DFT results

MgYPdRh (F-43m) was studied in PBEsol, where its bulk modulus equals 111 GPa.

AlB2-type CaSi2 was studied in PBEsol+SOC, where its density of states within about 0.2 eV of the Fermi level equals 0.523 states/eV per atom.

CsRb3Te4 (Pm) was studied in PET-OMAD-S (machine-learned potential), where its energy of formation equals -0.82 eV/atom.

Within optB86b-vdW, In3N2 (C2/m) is found to have a calculated band gap of 0.00 eV.

Experimentally, CuInS2 (I-42d) has a band gap of 1.53 eV (chalcopyrite). Within HSE06, roquesite (CuInS2) is found to have a calculated band gap of 1.29 eV.

Cs2Na2SIBr (I4mm) was studied in r2SCAN, where its lowest optical phonon at the zone centre (negative if imaginary) equals 15.40 cm⁻¹, its mean electronic relative permittivity equals 2.854, its long-wavelength refractive index (mean over directions) equals 1.689 and its birefringence (extraordinary less ordinary index) equals 0.043.

LiZrPdAl (F-43m) was studied in PET-MAD-S 1.6+D3(BJ) (machine-learned potential), where its shear modulus (Hill average) equals 61.57 GPa, its Young's modulus (Hill average) equals 157.1 GPa, its elastic constant C11 equals 169.4 GPa, its elastic constant C12 equals 90.64 GPa, its elastic constant C44 equals 83.10 GPa and its Poisson's ratio (Hill average) equals 0.276.

La2Pd4Pt3AuAg2 (Pm) was studied in PBEsol, where its density of states within about 0.4 eV of the Fermi level equals 0.598 states/eV per atom, its shear modulus (Hill average) equals 56.63 GPa, its Young's modulus (Hill average) equals 151.1 GPa, its highest zone-centre vibration of the computed cell equals 262.9 cm⁻¹, its energy of mixing from LaPd2Pt2Ag and LaPd2Au2Ag in the Imm2 structure equals 2.916 meV/atom and its Poisson's ratio (Hill average) equals 0.334.

MgCuIn (I4mm) was studied in WC, where its energy of formation equals 0.02 eV/atom.

Mo4Al3 (I4/mmm) was studied in rSCAN, where its density of states within about 0.2 eV of the Fermi level equals 0.573 states/eV per atom.

SrAl2SiSn (P3m1) was studied in N12, where its energy of formation equals -0.14 eV/atom.

ScInGaAl3P6 (P3) was studied in r²SCAN+D3(BJ)-ATM, where its hole mass (harmonic mean over directions) equals 0.801 m_e, its highest zone-centre vibration of the computed cell equals 415.9 cm⁻¹ and its energy of mixing from In2GaAl3P6 and Sc2GaAl3P6 in the P31m structure equals 2.108 meV/atom.

Within optB86b-vdW, SrCu2O3 (Pmmn) (under uniaxial strain of -1% in the [001] direction) is found to have a density of states within about 0.4 eV of the Fermi level of 0.302 states/eV per atom.

Within HSE06, SrAuIn (P-1) is found to have a calculated band gap of 0.00 eV.

Within HSE06, Na2YSbS4 (P2/m) is found to have a calculated band gap of 2.08 eV.

Within r²SCAN+D3(BJ), Y3LuB4 (Cm) is found to have a density of states within about 0.4 eV of the Fermi level of 0.589 states/eV per atom and an energy of mixing from YB and LuB in the Cmcm structure of 4.308 meV/atom.

Within PET-OMat-S (machine-learned potential), La2Ni3P4 (P-4m2) is found to have an energy of formation of -1.03 eV/atom.

CdLa2SiO6 (R-3) was studied in r2SCAN, where its volume equals 12.3 Å³/atom.

Within AFQMC, Mg2GeSiN4 (I-4) is found to have a cohesive energy of 4.931 eV/atom.

Cr2Mn3Al (P4/mmm) (under biaxial strain of +3% in the (001) plane) was studied in HSEsol, where its density of states within about 0.2 eV of the Fermi level equals 0.167 states/eV per atom, its energy relative to the unstrained cell equals 36.77 meV/atom and its mean in-plane stress, positive in tension equals 17.42 GPa.

As measured, NiAu2F8 (P21/c) has a volume of 13.89 Å³/atom (diffraction). NiAu2F8 (C2/m) was studied in BEEF-vdW, where its volume equals 15.1 Å³/atom.

Within optPBE-vdW, KVOBr3Cl (P1) is found to have a volume of 26.8 Å³/atom.

Within HSE06, WAlS4 (Cmmm) (+5.4% [100]/[001] shear strain) (remark: without LO-TO splitting) is found to have a top optical phonon of 481 cm-1.

Ba4AsSbBr2 (P2/m) was studied in r2SCAN, where its energy of formation equals -1.89 eV/atom.